With vdW-DF3-opt2, we obtain for InTi2Mo (space group P4/mmm) a density of states N(E) averaged over approximately EF ± 0.2 eV of 0.734 states/eV per atom and a mean Fermi velocity ⟨vF⟩ of 3.111 10⁵ m/s.
Calculations on CoGeSi (space group P2_1/m) with r²SCAN yield a density of states N(E) averaged over approximately EF ± 0.2 eV of 0.288 states/eV per atom, a Drude ħω_p (rms average over x, y and z) of 3.901 eV and a directionally averaged resistivity–mean free path product of 17.58 10⁻¹⁶ Ω m².
Calculations on tungsten (space group P6/mmm) with PBEsol yield a density of states N(E) averaged over approximately EF ± 0.2 eV of 1.262 states/eV per atom and a mean Fermi velocity ⟨vF⟩ of 3.776 10⁵ m/s.
Calculations on Sn2CGe (space group P63mc) (-1.2% biaxial strain in the (10-10) plane) with r²SCAN yield a density of states N(E) averaged over approximately EF ± 0.2 eV of 0.156 states/eV per atom, an E(ε) − E(0) of 3.215 meV atom⁻¹ and a direction-averaged in-plane stress σip (positive for tension) of -1.992 GPa.
With optB86b-vdW, we obtain for InAl3N3As (space group R3m) ((0001) in-plane biaxial strain of -0.75%) a density of states N(E) averaged over approximately EF ± 0.2 eV of 0.148 states/eV per atom.
Calculations on Ti4HfRu (space group P4/mmm) with PBEsol yield a density of states N(E) averaged over approximately EF ± 0.2 eV of 1.168 states/eV per atom, a G_Hill of 62.68 GPa, a VRH-averaged elastic modulus E of 163.2 GPa, an elastic tensor component C11 of 259.6 GPa, an elastic tensor component C12 of 71.66 GPa and an elastic tensor component C13 of 104.2 GPa.
With HSE06, we obtain for anti-NiAs-type niobium mononitride (uniaxially strained by +0.8% along [0001]) a density of states N(E) averaged over approximately EF ± 0.2 eV of 0.126 states/eV per atom, an E(ε) − E(0) of 1.280 meV atom⁻¹ and a uniaxial stress (+ tensile, − compressive) of 5.045 GPa.
With r2SCAN+D3(BJ), we obtain for TaW2 (space group Cmmm) a density of states N(E) averaged over approximately EF ± 0.2 eV of 0.412 states/eV per atom.
Calculations on TiNbAs (space group P4/nmm) (keeping the ScNbAs lattice) with r²SCAN yield a density of states N(E) averaged over approximately EF ± 0.2 eV of 0.723 states/eV per atom, a Drude ħω_p (rms average over x, y and z) of 3.607 eV, an intraband plasma energy for polarisation parallel to the basal plane of 3.981 eV, a ħω_p,c of 2.708 eV, a directionally averaged resistivity–mean free path product of 15.16 10⁻¹⁶ Ω m² and a basal-plane resistivity scaling figure of merit (ρ0λ) of 13.57 10⁻¹⁶ Ω m².
Calculations on YPd (space group Cmcm) with WC yield a density of states N(E) averaged over approximately EF ± 0.2 eV of 0.672 states/eV per atom and a mean Fermi velocity ⟨vF⟩ of 4.913 10⁵ m/s.
With PBEsol, we obtain for Hf2Mn3Fe (space group R-3m) (+1% uniaxial strain along [0001]) a density of states N(E) averaged over approximately EF ± 0.2 eV of 0.947 states/eV per atom, a spin polarization around the Fermi energy of 4.47 %, a highest spin magnetic moment among all atomic sites of 1.510 μB, an E(ε) − E(0) of 1.011 meV atom⁻¹ and a uniaxial stress (+ tensile, − compressive) of 2.361 GPa.
With optB86b-vdW, we obtain for CoPt (space group R-3m) (on the lattice of RhPt) a density of states N(E) averaged over approximately EF ± 0.2 eV of 1.100 states/eV per atom, a mean Fermi velocity ⟨vF⟩ of 3.544 10⁵ m/s, a spin polarization around the Fermi energy of -59.77 % and a highest spin magnetic moment among all atomic sites of 1.875 μB. Measurements on unstrained CoPt (P4/mmm) find an ordered moment of 1.7 μB (powder, for Co, neutron diffraction).
Calculations on In4BP5 (space group R3m) (keeping the Ga4BP5 lattice) with r²SCAN yield a density of states N(E) averaged over approximately EF ± 0.2 eV of 0.021 states/eV per atom.
Calculations on ScIrSn (space group F-43m) with HSE06 yield a density of states N(E) averaged over approximately EF ± 0.2 eV of 0.860 states/eV per atom, a mean Fermi velocity ⟨vF⟩ of 4.495 10⁵ m/s, a G_Hill of 37.27 GPa, a VRH-averaged elastic modulus E of 102.0 GPa, an elastic tensor component C11 of 193.1 GPa and an elastic tensor component C12 of 96.59 GPa.
With SCAN, we obtain for Hf2WN3 (space group Immm) a density of states N(E) averaged over approximately EF ± 0.2 eV of 0.303 states/eV per atom.
With HSE06, we obtain for ZnCu6Si (space group P-6m2) a density of states N(E) averaged over approximately EF ± 0.2 eV of 0.249 states/eV per atom.
With HSE06, we obtain for Ti2Mo2Rh (space group I4/mmm) a density of states N(E) averaged over approximately EF ± 0.2 eV of 0.261 states/eV per atom.
With r²SCAN, we obtain for Ti2RuMoN4 (space group P-6m2) (keeping the Ti2NbMoN4 lattice) a density of states N(E) averaged over approximately EF ± 0.2 eV of 0.569 states/eV per atom.
Calculations on MgHfPtZn (space group F-43m) ((001) in-plane biaxial strain of +1.5%) with PBEsol yield a density of states N(E) averaged over approximately EF ± 0.2 eV of 0.452 states/eV per atom, a mean Fermi velocity ⟨vF⟩ of 4.232 10⁵ m/s, an E(ε) − E(0) of 2.510 meV atom⁻¹ and a direction-averaged in-plane stress σip (positive for tension) of 1.696 GPa.
Calculations on Ga2AlN2P (space group P3m1) ((11-20) in-plane biaxial strain of +1%) with mTASK yield a density of states N(E) averaged over approximately EF ± 0.2 eV of 0.042 states/eV per atom.
Calculations on Hf3ZrN4 (space group Cmmm) with r2SCAN+rVV10 yield a density of states N(E) averaged over approximately EF ± 0.2 eV of 0.300 states/eV per atom.
With PBEsol, we obtain for IrNiCu (space group P3m1) (keeping the CoNiCu lattice) a density of states N(E) averaged over approximately EF ± 0.2 eV of 1.077 states/eV per atom, a mean Fermi velocity ⟨vF⟩ of 3.056 10⁵ m/s, a spin polarization around the Fermi energy of -11.57 % and a highest spin magnetic moment among all atomic sites of 0.380 μB.
With MGGAC, we obtain for InCuAsO4 (space group I-4) (keeping the AgCuAsO4 lattice) a density of states N(E) averaged over approximately EF ± 0.2 eV of 0.219 states/eV per atom.
With OFR2, we obtain for W2Ti3C5 (space group P-6m2) a density of states N(E) averaged over approximately EF ± 0.2 eV of 0.570 states/eV per atom, a spin polarization around the Fermi energy of 25.49 % and a highest spin magnetic moment among all atomic sites of 0.311 μB.
With LDA, we obtain for NbIrCo (space group P6_3/mmc) a density of states N(E) averaged over approximately EF ± 0.2 eV of 0.761 states/eV per atom.
With LDA, we obtain for ScIn2Al (space group I-4m2) a density of states N(E) averaged over approximately EF ± 0.2 eV of 0.571 states/eV per atom and a mean Fermi velocity ⟨vF⟩ of 6.249 10⁵ m/s.
With r2SCAN+D3(BJ)-ATM, we obtain for CdIr2Sn2 (space group P-3m1) a density of states N(E) averaged over approximately EF ± 0.2 eV of 0.359 states/eV per atom.
Calculations on niobium monosulfide (space group Pm-3m) with optB88-vdW yield a density of states N(E) averaged over approximately EF ± 0.2 eV of 0.544 states/eV per atom.
With optB88-vdW, we obtain for In3NAs2 (space group P3m1) (+3% uniaxial strain along [0001], other dimensions held) a density of states N(E) averaged over approximately EF ± 0.2 eV of 0.152 states/eV per atom.
With HSE06, we obtain for TaPt (space group Cmcm) ((010) in-plane biaxial strain of -1.5%) a density of states N(E) averaged over approximately EF ± 0.2 eV of 0.559 states/eV per atom, a mean Fermi velocity ⟨vF⟩ of 4.413 10⁵ m/s, an E(ε) − E(0) of 11.34 meV atom⁻¹ and a direction-averaged in-plane stress σip (positive for tension) of -6.760 GPa.
With HSE06, we obtain for Mg4PdTl (space group I422) a density of states N(E) averaged over approximately EF ± 0.2 eV of 0.296 states/eV per atom.
With r²SCAN, we obtain for ZrNb2W3 (space group P4/mmm) (on the lattice of MoNb2W3) a density of states N(E) averaged over approximately EF ± 0.2 eV of 0.909 states/eV per atom.